First-principles data

Formula; Space group; Case; Method; Remark; Volume per atom [Å³/atom]; experimental value
Mg4SnSiO8; P2/m; at 3 GPa; rigid-ion Morse (force field); -; 10; -
SnSi₅; Imm2, no. 44; at 1 GPa; MACE-MPA-0 (machine-learned potential); -; 22; -
NaCl-type tin antimonide; -; +2% biaxial strain in the (001) plane; PET-OMAD-S (machine-learned potential); -; 29; unstrained SnSb (Fm-3m): volume = 28.79 Å³/atom (diffraction)
Hf3ZrN4; C2/m; -1% uniaxial strain along [001]; DFT-PBEsol; -; 11; -
t-tellurium; -; -; r2SCAN+D3(BJ); -; 34; volume = 33.77 Å³/atom (diffraction)
SrGdMn2O5; I4/mmm; -; PBE+U; -; 14; -
Ba₂AgSb; Fm3̄m, no. 225; -; optB88-vdW; -; 37; -
YAlBN₃; P3m1, no. 156; -; PET-OMat-S (machine-learned potential); -; 11; -
Ag₂ZnV₂F₁₄; C2/m, no. 12; -; PBE+U; -; 14; -
Cd3HgZn2S6; Cm; +1.2% uniaxial strain along [100]; Stillinger-Weber (force field); -; 23; -
Hf₅GaSn₃; P6₃/mcm, no. 193; -0.5% uniaxial strain along [1-100]; DFT-PBEsol; -; 20; -
RuMoGeSi₃; P4mm, no. 99; -; PET-OMat-S (machine-learned potential); -; 14; -
ordered WGe₀.₅Si₁.₅; Amm2, no. 38; -3% biaxial strain in the (100) plane; DFT-PBE; -; 13; -
Co4HfZrSi4; C2/m; -3% uniaxial strain along [100]; SevenNet-0 (machine-learned potential); -; 13; -
CoPdGe₂; Pmn2₁, no. 31; +1.5% uniaxial strain along [100]; DFT-PBEsol; -; 14; -
Fe₂Mn; I4/mmm, no. 139; -; DFT-PBEsol; doubtful; 10; -